Computed values

| crystal | symmetry | system | expt. | functional | remark | result |
|---|---|---|---|---|---|---|
| HfTa₃C₄ | R3̄m, rhombohedral | neutral N interstitial (Nᵢ), 32-atom supercell at +3% (111) epitaxial strain | - | GGA-PBE | - | average DOS within approximately ±0.4 eV of the Fermi level 0.287 states/eV per atom |
| RuIrPtNiAl4 | Pmmm | - | - | GGA-PBEsol | - | average DOS within approximately ±0.4 eV of the Fermi level 0.322 states/eV per atom; modulus of rigidity (Hill average) 92.10 GPa; VRH Young's modulus 241.3 GPa; highest Γ-point phonon frequency of the simulation cell 445.1 cm⁻¹; ΔH_mix relative to RuPt₂NiAl₄ (Pmmm) and RuIr₂NiAl₄ (Pmmm) 2.031 meV/atom; Hill-averaged Poisson ratio 0.310 |
| MoSiC2 | R3m | - | - | LDA | - | average DOS within approximately ±0.4 eV of the Fermi level 0.473 states/eV per atom |
| Li₂Ag₂Sn₂Sb₃As | Fmm2, orthorhombic | - | - | PBE+D3 | - | average DOS within approximately ±0.4 eV of the Fermi level 0.210 states/eV per atom; ΔH_mix relative to LiAgSnSb₂ (P4̄m2) and LiAgSnAs₂ (P4̄m2) 3.151 meV/atom |
| TiMoCo | Ima2, orthorhombic | substitutional Pt impurity at the Co site (Pt_Co), sublattice concentration 1/8 | - | r²SCAN | - | average DOS within approximately ±0.4 eV of the Fermi level 0.972 states/eV per atom |
| MnP-type PtSi | - | substitutional As impurity at the Si site (As_Si), sublattice concentration 1/16 | - | GGA-PBEsol | - | average DOS within approximately ±0.4 eV of the Fermi level 0.264 states/eV per atom |
| Ni | Fm3̄m, cubic | - | ordered moment = 0.6 μB (fcc, for Ni, 0 K, neutron diffraction); Ni (Fm-3m): product of resistivity and mean free path = 18.3 10⁻¹⁶ Ω m² (film, 295 K, by Fuchs' model, Fuchs-Sondheimer fit of resistivity against thickness) | GGA-PBEsol | - | average DOS within approximately ±0.4 eV of the Fermi level 1.522 states/eV per atom; spin polarisation near the Fermi level -66.33 %; highest spin magnetic moment among all atomic sites 0.636 μ_B; (ρλ)_avg over directions 3.916 10⁻¹⁶ Ω m² |
| Hf₂NbN₃ | Immm, orthorhombic | neutral vacant N site (Va_N) (site 1 of 2), 30 atoms per supercell | - | LDA | - | average DOS within approximately ±0.4 eV of the Fermi level 0.327 states/eV per atom |
| AuCu3Sn4 | Cmce | In substituting for Sn (next to 1 Au and 5 Cu), 6.25% In | - | PW91 | doubtful | average DOS within approximately ±0.4 eV of the Fermi level 0.291 states/eV per atom |
| W₃MoGeSi₇ | Pmm2, orthorhombic | neutral Ge on the Si site (Ge_Si) (site 1 of 5), 24 atoms per supercell | - | LAK | - | average DOS within approximately ±0.4 eV of the Fermi level 0.099 states/eV per atom |
| TaWSSe3 | P3m1 | Fe substituting for W, 1 in 4 | - | optB88-vdW | - | average DOS within approximately ±0.4 eV of the Fermi level 0.515 states/eV per atom; spin polarisation near the Fermi level 18.89 %; cell spin magnetic moment 1.919 μ_B; highest spin magnetic moment among all atomic sites 2.066 μ_B |
| TiMoS₄ | P6̄m2, hexagonal | - | - | LDA | - | average DOS within approximately ±0.4 eV of the Fermi level 0.231 states/eV per atom |
| Pd₁₆SbPI₂ | I4̄, tetragonal | - | - | LDA | - | average DOS within approximately ±0.4 eV of the Fermi level 0.552 states/eV per atom |
| Si2GeSn | P3m1 | Bi substituting for Ge, 1 in 9 | - | r²SCAN | - | average DOS within approximately ±0.4 eV of the Fermi level 0.154 states/eV per atom |
| Ta₃NbC₃Si | Immm, orthorhombic | - | - | GGA-PBE | - | average DOS within approximately ±0.4 eV of the Fermi level 0.446 states/eV per atom |
| Ta₃Ru₅B₂ | P4/mbm, tetragonal | - | - | rev-vdW-DF2 | - | average DOS within approximately ±0.4 eV of the Fermi level 0.256 states/eV per atom |